PBEsol predicts that Ti4AlInN2 in P-6m2, No. 187 ((1,1) superlattice) has a cell volume per atom of 13.5 Å³ per atom.
PET-OMat-S (machine-learned potential) gives MnCrNi2As2 in Pmm2, No. 25 ((1,1) superlattice) a cell volume per atom of 13.3 Å³ per atom.
SevenNet-0 (machine-learned potential) gives HCaOCl in P6_3mc, No. 186 a cell volume per atom of 16.5 Å³ per atom.
PBEsol gives TaNbAsP in Imm2 (1 + 1 superlattice) a cell volume per atom of 16.3 Å³ per atom.
PBEsol+D3 gives HgZnS2 in R3m a cell volume per atom of 22.0 Å³ per atom.
As measured, GaP (F-43m) has a volume of 20.24 Å³/atom (diffraction). PBE gives GaP a cell volume per atom of 20.8 Å³ per atom.
PBEsol predicts that Ga4PAsBiSb in Cm, No. 8 ((2,2) superlattice) has a cell volume per atom of 25.6 Å³ per atom.
PET-MAD-S 1.6 (machine-learned potential) predicts that In2AlGaAs2Bi2 in Pmm2, No. 25 ((2,2) superlattice) has a cell volume per atom of 30.1 Å³ per atom.
PET-OMat-S (machine-learned potential) predicts that CuPt-ordered Ga2AsSb in R3m, No. 160 has a cell volume per atom of 26.9 Å³ per atom.
PBE gives CsCaCl3 in P6_3/mmc, No. 194 a cell volume per atom of 34.9 Å³ per atom.
PET-OMat-S (machine-learned potential) gives TcNi in P4/nmm, No. 129 ((2,2) superlattice) a cell volume per atom of 12.6 Å³ per atom.
PET-MAD-S 1.6+D3(BJ) (machine-learned potential) predicts that NaBiTeSe in P3m1, No. 156 ((1,1) superlattice) has a cell volume per atom of 35.9 Å³ per atom.
MACE-MPA-0 (machine-learned potential) predicts that NaAgCl2 in P4/mmm, No. 123 ((1,1) superlattice) has a cell volume per atom of 22.7 Å³ per atom.
As measured, YAl2Si2 (P-3m1) has a volume of 20.06 Å³/atom (diffraction). PBE predicts that YAl2Si2 in P-3m1, No. 164 has a cell volume per atom of 20.2 Å³ per atom.
LDA gives BaSrCl4 in P4/mmm (1 + 1 superlattice) a cell volume per atom of 28.4 Å³ per atom.
PBEsol predicts that FeW in Pm-3m, No. 221 ((1,1) superlattice) has a cell volume per atom of 13.2 Å³ per atom.
MACE-MPA-0+D3(BJ) (machine-learned potential) predicts that HfZrCl8 in P2, No. 3 ((1,1) superlattice) has a cell volume per atom of 28.1 Å³ per atom.
Stillinger-Weber (force field) gives Cd3ZnTe2Se2 in Pm, No. 6 a cell volume per atom of 29.4 Å³ per atom.
PBE predicts that ZnPb4 in Ccce, No. 68 has a cell volume per atom of 30.3 Å³ per atom.
rev-vdW-DF2 predicts that Sn2Ge2SSe3 in Pm, No. 6 ((2,2) superlattice) has a cell volume per atom of 24.9 Å³ per atom.
PBEsol predicts that Ru2ZnGe in P4/mmm, No. 123 has a cell volume per atom of 13.3 Å³ per atom.
PBEsol gives IrPt in R-3m, No. 166 ((1,1) superlattice) a cell volume per atom of 14.5 Å³ per atom.
PBE predicts that Hg2PbGeO6 in R-3, No. 148 ((1,1) superlattice) has a cell volume per atom of 13.2 Å³ per atom.
PBE predicts that PdIr in P-6m2, No. 187 ((1,1) superlattice) has a cell volume per atom of 14.9 Å³ per atom.
PET-OMat-S (machine-learned potential) predicts that HfVCN in P4/mmm, No. 123 has a cell volume per atom of 10.8 Å³ per atom.
r2SCAN gives LaYO3 in P3m1 (1 + 1 superlattice) a cell volume per atom of 15.0 Å³ per atom.
PBEsol gives LaScTa2O8 in I-4, No. 82 a cell volume per atom of 12.2 Å³ per atom.
SCAN predicts that CsCl-type TaMo ((1,1) superlattice) has a cell volume per atom of 16.4 Å³ per atom.
MS2 gives La2Br3Cl3 in P-6, No. 174 ((1,1) superlattice) a cell volume per atom of 28.9 Å³ per atom.
LDA predicts that Ge2STe in Pmc2_1, No. 26 has a cell volume per atom of 23.2 Å³ per atom.
vdW-DF predicts that Li2MgAg in P4/mmm, No. 123 ((1,1) superlattice) (remark: doubtful: it relaxed to a cell whose proportions differ from the given one's by over 8%) has a cell volume per atom of 18.1 Å³ per atom.
Experimentally, WO3 (P21/c) has a volume of 13.22 Å³/atom (diffraction). PBE gives WO3 in Pm-3m a cell volume per atom of 14.1 Å³ per atom.